Crystal & Space group & Functional & Remark & E_form [eV atom⁻¹] & observed \\
\hline
WNi2Cu & P4/mmm & DFT-PBEsol & - & -0.01 & - \\
SrCaCu2Cl8 & I422 & PET-OMat-S (machine-learned potential) & - & -1.61 & - \\
La6InSn2 & P-62m & hybrid DFT (HSE06) & doubtful: it includes the strain energy of another functional's geometry & -0.63 & - \\
CoPt & P-3m1 & DFT-PBEsol & - & -0.01 & CoPt (P4/mmm): formation enthalpy = -25 kJ/mol (thermochemical compilation) \\
FeCo2Al8 & Immm & DFT (r2SCAN) & not the ground state; doubtful: it includes the strain energy of another functional's geometry & -0.30 & - \\
Ba3P2O2Se6 & P-3m1 & DFT-PBEsol & - & -1.52 & - \\
wolframite-type GaTaO4 & - & hybrid DFT (HSE06) & - & -2.53 & - \\
K4As3PH4 & P1 & DFT-PBEsol & - & -0.26 & - \\
MgHf3N & Cmcm & BEEF-vdW & doubtful: it includes the strain energy of another functional's geometry & -0.64 & - \\
ε-FeSi-type NiSi & - & MACE-MPA-0 (machine-learned potential) & - & -0.46 & NiSi (Pnma): formation enthalpy = -20.6 kcal/mol, or -0.447 eV/atom (298 K) \\
Hf3ScZn2Al6 & R3m & DFT-PBEsol & - & -0.45 & - \\
ZrPd2Cu & Pmmn & hybrid DFT (HSE06) & doubtful: it includes the strain energy of another functional's geometry & -0.73 & - \\